Cu2Ge in P4/nmm, tetragonal by r2SCAN meta-GGA => volume 13.6 Å³ per atom
I6SnSr2 in C2/m, monoclinic by HSE06+D3 => volume 46.1 Å³ per atom
Ca2PdAu in P21/m by SevenNet-0 (machine-learned potential) => volume 25.0 Å³ per atom
As8GeHg4SiSn2 in Amm2, orthorhombic by PET-MAD-S 1.6 (machine-learned potential) => volume 26.6 Å³ per atom
Co3Se4 in C2/m by DFT (PBEsol) => volume 15.3 Å³ per atom [measured: volume = 16.29 Å³/atom (diffraction)]
delafossite AgInO2 in R-3m by r2SCAN meta-GGA => volume 14.8 Å³ per atom [measured: volume = 14.63 Å³/atom (diffraction)]
L12 AuCu3 by MACE-MPA-0 (machine-learned potential) => volume 13.6 Å³ per atom [measured: volume = 13.08 Å³/atom (diffraction)]
PdPtSi2 in P21/m, monoclinic by DFT (PBEsol) => volume 14.7 Å³ per atom
MgPdRhSc in F-43m, cubic by DFT (PBEsol) => volume 15.8 Å³ per atom
Hf2GaN in P63/mmc by r2SCAN meta-GGA => volume 15.4 Å³ per atom
Ag3Cd2CuSi2Te8 in C2, monoclinic by DFT (PBEsol) => volume 29.7 Å³ per atom
SrAsP2 in P-1 by HSE06 hybrid DFT => volume 23.5 Å³ per atom